Calculated properties

PET-OMat-S (machine-learned potential) gives hexagonal Ta2NbN3 in P-6 (-2.4% equibiaxial strain in (0001)) an E_strained − E_unstrained of 27.44 meV atom⁻¹ and a mean in-plane normal stress in the tension-positive convention of -16.16 GPa. rev-vdW-DF2 gives monoclinic BeMnSbCl in Cm a formation enthalpy of -0.17 eV atom⁻¹. GGA-PBE gives orthorhombic CuGaAsBr in I212121 (-0.75% uniaxial deformation along [100]) a distance from copper to the furthest atom in its first coordination sphere of 2.643 Å and a mean ε_trans of 0.274 %. GGA-PBE gives orthorhombic TaMo5 in Cmmm (+1% equibiaxial strain in (001)) a cell volume per atom of 16.4 Å^3/atom. PET-OMAD-S (machine-learned potential) gives orthorhombic Pb2ZrSnO6 in Amm2 ((100) biaxial strain, ε_∥ = -2.25%, ε_⊥ = 0) an E_strained − E_unstrained of 16.07 meV atom⁻¹ and a mean in-plane normal stress in the tension-positive convention of -8.709 GPa. rev-vdW-DF2 gives rhombohedral NiBrI in R3m (+4.5% equibiaxial strain in (0001)) a total magnetic moment per atom of 0.00 μ_B/atom. GGA-PBEsol gives ZrNiSi4 in R-3m a near-Fermi-level density of states (DOS, window half-width ≈ 0.2 eV) of 0.274 states/eV per atom. DFT-LDA gives monoclinic ordered GeS0.25Se0.75 in Pm (+1% uniaxial deformation along [010]) a calculated electronic band gap of 0.68 eV. In experiments on GeS0.25Se0.75 (alloy, Pnma), the band gap is 1.27 eV (nanostructure, diffuse reflectance). DFT-LDA gives a free-standing 2D crystal of ordered Mo0.5W0.5Se2 a conduction band minimum below the vacuum level of 5.20 eV. GGA-PBE predicts that TaNi2 in I4/mmm (at 6 GPa) has a lattice parameter a of 3.144 Å, a lattice constant c of 7.838 Å, a mass density of 12.79 g/cm^3, a mean NN distance of 2.578 Å, a minimum first-shell distance around Ni of 2.577 Å and a distance from nickel to the furthest atom in its first coordination sphere of 2.614 Å. Experimentally, TaNi2 (I4/mmm) at ambient pressure has a = 3.16, c = 7.95 Å (diffraction). GGA-PBE gives V2FeAu in P4/mmm (at 16 GPa) (remark: doubtful) a total magnetic moment per atom of 0.16 μ_B/atom. PBE0@PBE gives monoclinic MgZn3SSe3 in Pm ((001) biaxial strain, ε_∥ = +2%, ε_⊥ = 0) a calculated minimum vertical band gap of 3.203 eV.